Calculated properties

L21 ZrCo2Al(110) surface (10.6 Å slab) was studied in PBEsol (remark: doubtful), where its average DOS within approximately ±0.2 eV of the Fermi level equals 0.668 states/eV per atom.
Within PBEsol, tetragonal Sc3HfCu2 (#99) is found to have a lattice parameter along the a axis of 3.165 angstrom, a c-axis lattice parameter of 11.22 angstrom, a theoretical density of 6.508 g/cm³, a ⟨dNN⟩ of 2.779 angstrom and a minimum distance between any two atoms of 2.758 angstrom.
Experimentally, Co (P63/mmc) has an ordered moment of 1.71 μB (powder, for Co). hcp Co (P63/mmc) was studied in LDA, where its average DOS within approximately ±0.4 eV of the Fermi level equals 1.123 states/eV per atom, its spin polarisation of the electronic states near the Fermi level equals -33.04 % and its largest local spin magnetic moment μ_spin equals 1.575 Bohr magnetons.
Fe_Sn in trigonal NbSnS2Se2 (#164) (1 out of 4) was studied in r2SCAN+rVV10, where its average DOS within approximately ±0.4 eV of the Fermi level equals 0.369 states/eV per atom.
Within MACE-MPA-0 (machine-learned potential), orthorhombic Ga5AlAs4Sb2 (#25) is found to have a K0 of 55 GPa.
tetragonal Zr2Rh2Au(100) surface (#127) (3.7 Å slab) was studied in optB86b-vdW, where its average DOS within approximately ±0.2 eV of the Fermi level equals 1.366 states/eV per atom.
orthorhombic LaPTe(010) surface (#62) (4.0 Å slab) was studied in HSE06, where its ionization energy equals 5.6 eV.
Within rMS-RPBEl, Bi_Hf in tetragonal ScHfN2 (#123) (1 out of 8) (remark: doubtful: it includes the strain energy of another functional's geometry) is found to have a substitution energy E_sub of 7.3 eV.
Within WC, orthorhombic Ta4ReMo2Ir (#47) (remark: doubtful: it includes the strain energy of another functional's geometry) is found to have an enthalpy of mixing ΔH_mix from the Pmmm end members Ta4Mo3Ir and Ta4Re3Ir of -35.81 meV atom⁻¹.
Within HSE06, As_S (site 2 of 2) in triclinic ZnIn2S2Se2 (#1) (1 out of 10) (remark: doubtful: it includes the strain energy of another functional's geometry) is found to have a substitution energy E_sub of 1.9 eV.
As_Sb (4-fold site) in orthorhombic Sr2PdCu4Sb3 (#21) (1 out of 9) was studied in PET-OMat-S (machine-learned potential), where its substitution energy E_sub equals 0.1 eV.
Within HSE06, orthorhombic AgBi3O4Br2(110) surface (#38) (3.9 Å slab) is found to have a conduction band minimum below the vacuum level of 3.5 eV.
triclinic In7N6As (#1) was studied in r2SCAN, where its lattice parameter along the a axis equals 3.609 angstrom, its lattice constant b equals 8.127 angstrom and its c-axis lattice parameter equals 8.949 angstrom.
hexagonal Sr2PdCuAs2(11-20) surface (#187) (6.3 Å slab) was studied in r2SCAN+rVV10, where its work function equals 3.7 eV.
Within r2SCAN, Co substituting for Au in AuCr4GaS8 (F-43m) (1 in 4) (remark: not the ground state) is found to have a substitution energy E_sub of -0.4 eV.
orthorhombic Y7Ni2TeSe (#44) was studied in r2SCAN, where its theoretical Eg equals 0.0 eV.